DFT results

When BaZn$_{2}$P$_{2}$ (space group Fmmm, orthorhombic) is calculated with DFT-PBEsol, the mean atomic volume is 20 Å3/atom. Measurements on BaZn2P2 (I4/mmm) find a volume of 21.37 Å³/atom (diffraction).
When VAl$_{5}$ (space group P6$_{3}$22, hexagonal) is calculated with DFT-PBEsol, the DOS within ~0.4 eV of E$_{F}$ is 0.624 states/eV per atom, the shear modulus (VRH average) is 70.46 GPa, the Young's modulus E in the Hill approximation is 174.2 GPa, the elastic modulus C$_{11}$ is 188.2 GPa, the elastic modulus C$_{12}$ is 60.26 GPa and the elastic modulus C$_{13}$ is 71.09 GPa.
We ran DFT-PBEsol on RbSnInBr4Cl2 (space group C2) (remark: doubtful) and found that its hole effective mass m$_{h}$* harmonically averaged over directions is 4.205 mₑ.
We ran DFT (LDA) on TaTe$_{2}$ (space group R3m, rhombohedral) and found that its DOS within ~0.2 eV of E$_{F}$ is 0.919 states/eV per atom and its average band velocity magnitude at E$_{F}$ is 2.633 10⁵ m/s.
When Hf$_{3}$S (space group R$\bar{3}$c, rhombohedral) (in the unit cell of Ti$_{3}$S) is calculated with HSE12s+SOC, the DOS within ~0.2 eV of E$_{F}$ is 0.335 states/eV per atom.
We ran PET-MAD-S 1.6+D3(BJ) (machine-learned potential) on ZrO2 (space group P42/nmc) (+2% uniaxial strain along [001]) and found that its mean atomic volume is 11 Å3/atom. In experiments on unstrained ZrO2 (P42/nmc), the volume is 11.16 Å³/atom (diffraction).
When Zn5S2Se2Te (space group R3m) is calculated with hybrid DFT (HSE06), the formation energy per atom is -0.8 eV per atom.
We ran hybrid DFT (HSE06) on Y$_{3}$Ru$_{2}$In (space group P4/mmm, tetragonal) and found that its mean atomic volume is 22 Å3/atom.